First-principles data

WC gives the (100) surface of SnSi2CGe2 (space group I-4m2) (3.7 Å film) (remark: doubtful: it includes the strain energy of another functional's geometry) a γ_surf of 0.66 J m-2.
Experiment gives WS2 (R3m) an electron affinity of 3.62 eV (film, 1 layer, inverse photoemission with UPS). rev-vdW-DF2 predicts that a 2D sheet of 2H-tungsten disulphide (space group P6₃/mmc) (4-layer) has an EA of 4.26 eV.
r2SCAN gives a neutral C antisite on the In site (C_In) in niobium indium carbide MAX phase (supercell size: 32 atoms) an electronic density of states near the Fermi level (within about 0.4 eV) of 0.440 states/eV per atom.
In experiments on undoped InPS4 (I-4), the band gap is 3.44 eV. PBEsol predicts that a Si atom occupying a P lattice site (Si_P) in InPS₄ (space group I-4) (1 out of 5) has a theoretical widest gap in the density of states around EF of 2.300 eV and a theoretical occupied-unoccupied gap of 0.000 eV.
LDA gives a 2D sheet of SnZnSe₂ (space group R3m) (1L) a theoretical Eg (direct) of 1.306 eV.
PW91 gives TiPdSi₂ (space group P2₁/m) (remark: doubtful: it includes the strain energy of another functional's geometry) a formation energy per atom of -0.46 eV/atom.
PBEsol predicts that a (100) film of PaSb2 (about 9 Å thick, with Pb for the outermost Sb) has an average nearest-neighbor distance of 3.067 Å, a thickness d from the bottommost to the topmost atom of 6.974 Å and a distance from a substituent to the closest unsubstituted atom of the slab of 3.098 Å.
PBEsol gives a neutral vacancy on the As sublattice (V_As) (site 1 of 6) in GaAl₂As₃ (space group Cm) (supercell size: 36 atoms) (remark: doubtful) a total spin magnetic moment of the cell of 0.444 μ_B and a highest spin magnetic moment among all atomic sites of 0.037 μ_B.
PBEsol gives a (0001) film of CoNi2 (about 12 Å thick ({111} on the underlying cubic axes)) a vacuum work function of 5.01 eV.
PBE gives Sc substituting for Ti (site 2 of 3) in TiSiC2 (space group P3m1) (1 in 9) (remark: doubtful) a total spin magnetic moment of the cell of 0.380 μ_B and a highest spin magnetic moment among all atomic sites of 0.044 μ_B.
PBEsol predicts that palladium (space group I4/mmm) (+1% biaxial strain in the (001) plane) has an a of 2.767 Å and a lattice parameter c of 3.817 Å.
Experiment gives HfC (Fm-3m) a shear modulus of 193 GPa (300 K), a Young's modulus of 430 GPa, a C11 of 500 GPa, a C12 of 114 GPa (B1 NaCl, 298 K) and a C44 of 180 GPa. PBE gives NaCl-type hafnium monocarbide an electronic density of states near the Fermi level (within about 0.4 eV) of 0.146 states/eV per atom, an isotropic shear modulus μ (Hill approximation) of 181.4 GPa, a VRH Young's modulus of 432.7 GPa, a single-crystal elastic constant C11 of 496.4 GPa, a single-crystal elastic constant C12 of 104.1 GPa and a single-crystal elastic constant C44 of 172.1 GPa.
MACE-MPA-0+D3(BJ) (machine-learned potential) predicts that a neutral Cu antisite on the Al site (Cu_Al) in Cu₂AlGaO₄ (space group P-3m1) (vs. pure elements, 32 atoms/cell) has a ΔEf of 6.53 eV.
PBEsol predicts that the (11-20) surface of Ga5PAs4 (space group R3m) (4.0 Å film) has an E_vac − E_VBM of 5.29 eV.
r2SCAN gives an InB₃P₂Sb₂(11-20) slab (space group R3m) (thickness t = 5.6 Å) a γ_surf of 0.80 J m-2.
MACE-MPA-0 (machine-learned potential) predicts that GaAlNAs (space group R3m) has an atomic volume of 16.8 Å^3/atom.
PBEsol gives TiNbCo₄ (space group F-43m) an electronic density of states near the Fermi level (within about 0.4 eV) of 1.440 states/eV per atom, a spin polarization around the Fermi energy of -10.23 % and a highest spin magnetic moment among all atomic sites of 0.426 μ_B.
Measurements on bulk ZnSe (wurtzite, P63mc) find a band gap of 2.79 eV (0 K). LDA gives a wurtzite zinc(II) selenide(11-20) slab (thickness t = 6.1 Å) a theoretical E_gap of 2.33 eV.
Experiment gives InS (Pnnm) a density of 5.18 g/cm³. r2SCAN predicts that indium monosulfide (space group I4/mcm) has a theoretical density of 4.757 g/cm³, an average nearest-neighbor distance of 2.697 Å, an a of 7.878 Å, a lattice parameter c of 6.610 Å and a mean interatomic distance between indium and its 4 nearest neighbouring atoms of 2.915 Å.
PET-MAD-S 1.6 (machine-learned potential) predicts that Cs₂Pd₃S₄ (space group Fmmm) has a bulk modulus B0 of 26 GPa.
PET-OMat-S (machine-learned potential) predicts that a neutral H interstitial in Au (space group Fm-3m) (27-atom cell, from the pure elements) has a ΔEf of 0.66 eV.
PBEsol predicts that the (100) surface of Ni2InSb (space group Pmn21) (7.6 Å film) has a γ_surf of 1.24 J m-2.
PBEsol gives Si5C3 (space group P-43m) a theoretical density of 2.934 g/cm³, an average nearest-neighbor distance of 1.986 Å, an a of 4.640 Å and a mean interatomic distance between carbon and its 4 nearest neighbouring atoms of 1.959 Å.
In the lab, InSe (R3m) shows a band gap of 1.62 eV (nanostructure, 4 layers, 300 K, Photoluminescence). LDA (VWN) predicts that a 2D sheet of indium monoselenide (space group R3m) (2-layer) has a theoretical E_gap of 0.91 eV.
PET-OMat-S (machine-learned potential) gives the (10-10) surface of MgCo2 (space group P63/mmc) (4.1 Å film) a γ_surf of 1.60 J m-2.
r2SCAN predicts that a Mo atom occupying a Ti lattice site (Mo_Ti) in Hf₂TiC₃ (space group P2/m) (1 out of 4) has a ΔE_sub of 1.72 eV.
PBEsol gives Ga substituting for Fe (site 2 of 2) in Fe2CoNiB4 (space group Pm) (25% Ga) an electronic density of states near the Fermi level (within about 0.4 eV) of 0.476 states/eV per atom, a total spin magnetic moment of the cell of 0.000 μ_B and a highest spin magnetic moment among all atomic sites of 0.000 μ_B.
rVV10+SOC predicts that a sheet of TiPtSe2Te2 (space group P3m1) (2 layers) has an electronic density of states near the Fermi level (within about 0.2 eV) of 0.407 states/eV per atom.
PBE gives the (111) surface of CaF2 (space group Fm-3m) (18.8 Å film) an EA of 1.25 eV.
PBE gives Al₃GaAs₄ (space group Pm-3m) a theoretical density of 4.935 g/cm³, an average nearest-neighbor distance of 2.666 Å, an a of 5.331 Å, a mean interatomic distance between aluminum and its 6 nearest neighbouring atoms of 2.666 Å and a mean interatomic distance between gallium and its 6 nearest neighbouring atoms of 2.666 Å.
PBE+D3(BJ) gives a 2D sheet of MoReSe₄ (space group C2/m) (1L) a formation energy per atom of -0.29 eV/atom.
AM05 gives the (11-20) surface of Si2GeSn (space group P3m1) (4.1 Å film, hydrogen-capped) an EA of 2.73 eV.